Computed values

Within PET-OMat-S (machine-learned potential), scheelite-type PbWO₄ in I4₁/a is found to have a volume of 15.8 Å³/atom. Experiment gives PbWO4 (I41/a) a volume of 14.99 Å³/atom (290 K, diffraction).

Rb₂LiCdF₆ in Fm3̄m (-0.5% biaxial strain in the (001) plane) was studied in GGA-PBEsol, where its volume equals 14.7 Å³/atom.

ZnMn₂SnO₆ in R3 (no spin) was studied in r2SCAN meta-GGA, where its volume equals 9.9 Å³/atom.

SrSnZr2O6 in R3 (at 4 GPa) was studied in GGA-PBEsol, where its volume equals 13.9 Å³/atom.

Within r2SCAN meta-GGA, Pd₃PtCu₄ in Im3̄m is found to have a volume of 13.3 Å³/atom.

Within HSE06 hybrid DFT, SnPtO₄ in Cmmm (+0.75% biaxial strain in the (100) plane) is found to have a volume of 11.5 Å³/atom.

Within HSE06 hybrid DFT, Au₄Li₃ in Immm is found to have a volume of 15.7 Å³/atom.

Within r2SCAN meta-GGA, Ca₃Zn₂Ga in P3̄m1 (+1% biaxial strain in the (10-10) plane) is found to have a volume of 24.7 Å³/atom.

C9Si7 in P3m1 was studied in GFN1-xTB (tight binding), where its volume equals 11.0 Å³/atom.

AuAg₂Se₂ in C2/m was studied in PET-OMat-S (machine-learned potential) (remark: doubtful: it relaxed to a cell whose proportions differ from the given one's by over 8%), where its volume equals 26.6 Å³/atom.

VPtSe₂Te₂ in Cm (spins parallel) was studied in DFT-LDA (remark: doubtful), where its volume equals 21.4 Å³/atom.

Within r2SCAN meta-GGA, NaBi₂TaO₆ in R3 (R3 order with 29% unlike pairs) is found to have a volume of 14.3 Å³/atom.